First-principles data

zinc-blende CuCl (F-43m) by PBEsol+U => volume 19 Å³/atom; vs measured: volume = 19.90 Å³/atom (diffraction)
In$_{3}$Ga$_{3}$N$_{4}$Sb$_{2}$ (Cm), +1.5% (100) biaxial strain by GGA-PBEsol => volume 18 Å³/atom